Simulation summary

rhombohedral IrO3 (R-3c, #167), (11-20) slab, film 9.6 angstroms in thickness; r2SCAN+D3(BJ)-ATM; work function Φ 6.7 eV
Ca2AgZn4Ge3 (P-4m2), neutral Zn-on-Ca antisite, 30-atom cell; r²SCAN; density of states N(E) averaged over approximately EF ± 0.4 eV 0.239 states/eV per atom
orthorhombic CuGeO3, Ru incorporated on the Ge sublattice, 25% Ru substitution; DFT-LDA (remark: not the ground state; doubtful: it relaxed to a cell whose proportions differ from the given one's by over 8%); total magnetic moment per cell 0.372 μ_B; maximum local spin moment 0.164 μ_B
La2CoPd3Ge4 (P4mm); r²SCAN; lattice parameter a 4.338 angstrom; cell length c 9.928 angstrom
Nb5Ir4Rh (P4/mmm), Pt substituting for Rh, 1 in 4; PET-MAD-S 1.6 (machine-learned potential); substitutional energy -0.6 eV
tetragonal TaNi2Al3 (P4/mmm, #123); PET-OMat-S (machine-learned potential); elastic tensor component C44 118.7 GPa; Poisson's ratio (Hill) 0.295; polycrystalline longitudinal sound velocity 5.787 km s⁻¹; transverse wave speed cT in a polycrystalline solid 3.118 km s⁻¹; elastic Debye temperature θD 434.5 K
monoclinic K2SrZn2S4 (C2/m, #12), neutral Sr on the K site, 27-atom simulation cell, with respect to the elemental phases; r²SCAN; ΔEf 0.5 eV
L12 TaRh3 (Pm-3m), (111) surface, 17.8 Å film; optB88-vdW (remark: doubtful: it includes the strain energy of another functional's geometry); surface energy γ 2.7 J/m²
In3P2As (C2), (100) surface, 12.6 Å film; HSE; calculated energy gap 1.6 eV
orthorhombic LuScS2Br2 (Pmm2, #25), two-dimensional structure, N = 2 layers; MS-B86bl (remark: doubtful); E_vac − E_VBM 6.8 eV
cubic NbO (Pm-3m, #221), Ba incorporated on the Nb sublattice, on 1 of 12 sublattice sites; SevenNet-l3i5 (machine-learned potential); substitutional energy 2.7 eV
cubic Hf3Zn3N (Fd-3m, #227), Nb incorporated on the Hf sublattice, on 1 of 12 sublattice sites; WC; density of states N(E) averaged over approximately EF ± 0.4 eV 0.579 states/eV per atom
orthorhombic IrAl3 (Cmcm, #63), (001) slab, film 12.7 angstroms in thickness; v2-sregTM; density of states N(E) averaged over approximately EF ± 0.2 eV 0.394 states/eV per atom
Hf3VAl2C2 (P3m1), neutral V vacancy, 32-atom cell; GGA-PBEsol; density of states N(E) averaged over approximately EF ± 0.4 eV 0.426 states/eV per atom
monoclinic RbGeF2Cl (P21/m, #11), O incorporated on the Cl sublattice, on 1 of 6 sublattice sites; r²SCAN; calculated largest gap near EF 2.375 eV; calculated ε(lowest unoccupied) − ε(highest occupied) 1.287 eV
Hf7C2N5 (I4/mmm); r²SCAN; density of states N(E) averaged over approximately EF ± 0.4 eV 0.237 states/eV per atom
LaAgGa6 (P4/mmm), neutral La vacancy, 32-atom cell, from the pure elements; PET-MAD-S 1.6 (machine-learned potential); ΔEf 3.5 eV
orthorhombic Zn8S4Se3Te (Pmm2, #25), neutral vacant Zn site (site 4 of 5), 32-atom simulation cell, with respect to the elemental phases; HSE (remark: doubtful: it includes the strain energy of another functional's geometry); ΔEf 4.3 eV
La10ZnAgPb6 (P-31m); GGA-PBEsol; formation energy from the elements -0.5 eV per atom
D022 TaAl3, Sc incorporated on the Ta sublattice, on 1 of 9 sublattice sites; r2SCAN+SOC; density of states N(E) averaged over approximately EF ± 0.4 eV 0.205 states/eV per atom
HfMoN2 (P312), Nb substituting for Mo (site 1 of 3), 1 in 9; HSE; density of states N(E) averaged over approximately EF ± 0.4 eV 0.244 states/eV per atom
Na2ZrCl6 (R-3); rVV10; elastic tensor component C13 7.44 GPa; elastic tensor component C33 22.06 GPa; elastic tensor component C44 6.63 GPa; Poisson's ratio (Hill) 0.267
RbScO2 (I-42d), (110) surface, 6.3 Å film; SevenNet-0 (machine-learned potential); surface energy γ 0.9 J/m²
fergusonite LaNbO4 (C2/c), Ru substituting for Nb, 25% Ru; PBEsol+SOC; total magnetic moment per cell 1.03 μ_B; maximum local spin moment 0.627 μ_B; largest orbital moment magnitude on any atom 0.029 μ_B
tetragonal CrPt6Ga (P4/mmm, #123), Al incorporated on the Ga sublattice, on 1 of 4 sublattice sites; PET-OMat-S (machine-learned potential); substitutional energy -1.0 eV
tetragonal LaY2Pd9 (P4/mmm, #123), Cu incorporated on the Pd sublattice (site 2 of 4), on 1 of 18 sublattice sites; r²SCAN; lattice parameter a 4.119 angstrom; cell length c 12.38 angstrom; average bond length at the dopant site (12 nearest neighbors) 2.885 angstrom; relative change in volume per atom -0.593 %
Ti6Sn2O (Fm-3m), neutral O vacancy, 36-atom cell; r2SCAN+D3(BJ)-ATM; density of states N(E) averaged over approximately EF ± 0.4 eV 1.047 states/eV per atom
monoclinic BiSBr (P21/m, #11), two-dimensional structure, N = 2 layers; DFT-LDA; calculated energy gap 1.3 eV [measured: bulk BiSBr (Pnma): band gap 1.95 eV (experimental value quoted from Springer Materials)]
cubic WCr4Al (F-43m, #216), neutral vacant W site, 24-atom supercell; r²SCAN; average nearest-neighbor outward relaxation at the defect site 0.001 angstrom; maximum host-atom displacement 0.029 angstrom
tetragonal La2AgAu3Sn4 (P-4m2, #115), neutral Au on the La site, 30-atom simulation cell, with respect to the elemental phases; r²SCAN; ΔEf 4.0 eV
trigonal ZnIr2Sn2 (P-3m1, #164), (11-20) slab, film 8.7 angstroms in thickness; GGA-PBEsol; surface energy γ 1.2 J/m²
hexagonal Au2CuSn3 (P6322, #182), (11-20) slab, film 3.7 angstroms in thickness; r2SCAN+D3(BJ); surface energy γ 0.8 J/m²